DFT results

[r²SCAN+U+rVV10] rutile MnF2 in P42/mnm: volume = 13.1 A^3/atom; vs experiment: volume 13.10 Å³/atom (diffraction)
[r²SCAN+rVV10] TlCoMn3O8 in R-3m: volume = 14.1 A^3/atom
[PBE0] HfMgO3 in R32: volume = 11.5 A^3/atom
[r2SCAN] Nb3Rh in Pm-3n: volume = 17.1 A^3/atom; vs experiment: volume 16.73 Å³/atom (diffraction)
[r2SCAN] Zn2Zr in P6/mmm: volume = 17.0 A^3/atom; vs experiment: Zn2Zr (Fd-3m): volume 16.86 Å³/atom (diffraction)
[r²SCAN+rVV10] H6MgO6Si in P1: volume = 6.8 A^3/atom
[r2SCAN] O6SrTeTi in P312: volume = 13.9 A^3/atom
[r2SCAN] O4TaTc in P-1, spin-unpolarized: volume = 11.1 A^3/atom
[r2SCAN] ordered Ba0.25Ca0.75 in P4/mmm: volume = 48.5 A^3/atom
[HSEsol] Cu2SiSe3 in Cmc21: volume = 20.3 A^3/atom
[r2SCAN] F8Na3Np in I4/mmm: volume = 13.0 A^3/atom
[r²SCAN+rVV10] Ta8HgSe in P4/nmm, no spin: volume = 18.4 A^3/atom
[r2SCAN] BO5Pd2Ti in P4/nmm: volume = 10.5 A^3/atom
[r2SCAN] Cl6LaY in P-3: volume = 25.5 A^3/atom
[r2SCAN] Tl3AlF6 in I4/mmm: volume = 17.8 A^3/atom
[PBEsol] AsCsLi2S4 in I-42m: volume = 24.4 A^3/atom
[PBE] TiRh3 in P63/mmc: volume = 14.3 A^3/atom; vs experiment: TiRh3 (Pm-3m): volume 13.96 Å³/atom (diffraction)
[r2SCAN] AgAsPt5 in P4/mmm: volume = 16.2 A^3/atom
[r²SCAN+rVV10] Na3Ni11Co3O28 in P1: volume = 10.4 A^3/atom
[HSE06] BiCaF6K in P-6: volume = 14.1 A^3/atom
[PBE] B2FKO3 in P63: volume = 12.3 A^3/atom
[r2SCAN] CuMnSe2Tl in I-4m2: volume = 22.9 A^3/atom
[r2SCAN] Ba2Cd6Na in I41/amd: volume = 28.9 A^3/atom
[r²SCAN+rVV10] BrO4SSc in C2/c: volume = 16.2 A^3/atom
[r²SCAN+D3] I6MgZr3 in R-3: volume = 32.5 A^3/atom
[r2SCAN] HfZr2MoAl3 in P-6m2: volume = 18.1 A^3/atom
[r2SCAN] LiAgCuO2 in C2/m: volume = 11.0 A^3/atom
[r2SCAN] B2O6U in C2/c: volume = 13.0 A^3/atom; vs experiment: volume 12.85 Å³/atom (diffraction)
[r²SCAN+U] Ag3F14V2 in C2/m: volume = 19.6 A^3/atom
[PBE] Be(HCO2)2 in I-42d: volume = 23.9 A^3/atom
[r²SCAN+rVV10] BrSW in F-43m: volume = 20.5 A^3/atom
[rev-vdW-DF2] Th2AsP2 in P4/nmm: volume = 23.9 A^3/atom